First-principles data

DFT-HSE06 run on Mg2Sc6N in Fm-3m, cubic finished: bulk modulus = 65 GPa
EAM (force field) run on Fe2Cu3 in I4/mmm finished: bulk modulus = 129 GPa
DFT-PBEsol run on Sn4GeTe5 in I4 finished: bulk modulus = 44 GPa [experimental value: Sn0.8Ge0.2Te (alloy, Fm-3m): bulk modulus = 36.89 GPa (diamond-anvil synchrotron X-ray diffraction at room temperature)]
PET-MAD-S 1.6 (machine-learned potential) run on ordered BeZnSe0.5Te1.5 in Cm, monoclinic finished: bulk modulus = 54 GPa
MACE-MPA-0 (machine-learned potential) run on In5AlAs2Sb4 in P3m1, trigonal finished: bulk modulus = 45 GPa
DFT-PBEsol run on YLuTa2O8 in C2, monoclinic finished: bulk modulus = 168 GPa
DFT-r2SCAN run on ScTaO4 in P21/c finished: bulk modulus = 213 GPa
DFT-r2SCAN run on CaAsN in P21/m, monoclinic finished: bulk modulus = 67 GPa
PET-OMat-S (machine-learned potential) run on GaAl2Bi3 in Pmn21, orthorhombic finished: bulk modulus = 37 GPa
PET-OMat-S (machine-learned potential) run on Mg5HgO6 in P2/m, monoclinic finished: bulk modulus = 141 GPa
PET-OMAD-S (machine-learned potential) run on SrMg2O3 in Immm, orthorhombic finished: bulk modulus = 119 GPa
PET-OMat-S (machine-learned potential) run on InGaAlN3 in Pmm2 finished: bulk modulus = 155 GPa